First-principles data

- K2Te [Fm-3m], -1% biaxial strain in the (001) plane: PET-MAD-S 1.6 (machine-learned potential) mean atomic volume 44.6 Å^3/atom; vs experiment: unstrained K2Te (Fm-3m): volume = 45.15 Å³/atom (diffraction)